Task: estimate the PET-OMat-S (machine-learned potential) result for a sheet of MoTe2 (+2.4% biaxial strain in its plane).
Answer: E_strain 13.06 meV per atom and mean in-plane 2D stress (positive = tensile) 2.273 N/m

Task: estimate the optB88-vdW result for an isolated sheet of PdPtSe2S2 (+2.25% uniaxial strain along a shortest lattice vector) (remark: without LO-TO splitting).
Answer: ω_max(Γ) 395 cm⁻¹

Task: estimate the PET-OMat-S+D3(BJ) (machine-learned potential) result for cubic SrTiO3 (Pm-3m).
Answer: cell volume per atom 12.0 Å3/atom
In experiments on it, the volume is 11.85 Å³/atom (diffraction).

Q: What does GGA-PBEsol give for trigonal MnFe5 (P-3m1) (-0.75% biaxial strain in the (0001) plane)?
A: The lattice strain perpendicular to the (0001) planes is 0.507 %.

Q: What does GGA-PBE give for tetragonal Pb2ZrRuO6 (P4/mmm)?
A: The cell volume per atom is 13.7 Å3/atom.

Task: estimate the GGA-PBE result for tetragonal RuNiAl4 (I4/mmm) (-0.5% biaxial strain in the (001) plane).
Answer: computed bandgap 0.00 eV

Q: What does GGA-PBE give for SrCaNb2O6 (P4/mmm)?
A: The density of states at the Fermi energy is 0.265 states/eV per atom.

Task: estimate the EAM (force field) result for orthorhombic Co2PtAl (Pmmm) (+1.6% biaxial strain in the (100) plane).
Answer: E_strain 5.088 meV per atom and avg. in-plane stress (+ = tension) 3.892 GPa

Q: What does GGA-PBEsol give for B1 ZnO (-1% uniaxial strain along [110])?
A: The E_strain is 0.652 meV per atom and the uniaxial stress (tension positive) is -2.006 GPa.

Q: What does MS2 give for β-Si3N4 (started as P63/m) (remark: doubtful: it includes the strain energy of another functional's geometry)?
A: The formation energy from the elements is -1.07 eV per atom.
Experiment gives Si3N4 (P63/m) a formation enthalpy of -828 kJ/mol (powder, 298.15 K, fluorine combustion calorimetry).

Q: What does MS2 give for cubic Cr3Si (Fm-3m) (+1% biaxial strain in the (110) plane) (remark: doubtful)?
A: The cell volume per atom is 11.8 Å3/atom.
Experimentally, unstrained Cr3Si (Pm-3n) has a volume of 11.81 Å³/atom (diffraction).

Task: estimate the PET-OMat-S (machine-learned potential) result for trigonal Ge5Sn3 (P3m1) (-1% biaxial strain in the (11-20) plane).
Answer: E_strain 1.784 meV per atom and avg. in-plane stress (+ = tension) -1.022 GPa

Q: What does HSE03 give for Sr2MgPb2O7 (P-421m)?
A: The computed minimum direct energy gap is 2.608 eV.

Q: What does rSCAN give for monoclinic H4CoO2Cl2 (C2/m)?
A: The magnetic moment per atom is 0.33 μB per atom.
In the lab, it shows a saturation moment per atom of 0.3333 μB (in a saturating field, 4 K, magnetization).

Q: What does PET-OMat-S (machine-learned potential) give for tetragonal Zn3Se2 (P4mm)?
A: The bulk modulus B is 8 GPa.

Q: What does GGA-PBE give for WTaCo6 (P-6m2) (at 20 GPa)?
A: The lattice constant a is 5.019 angstrom, the c-axis length is 4.032 angstrom, the ρ is 13.56 g/cm^3, the mean nearest-neighbour (NN) spacing is 2.432 angstrom and the average Ta-site bond length (12 nearest neighbors) is 2.518 angstrom.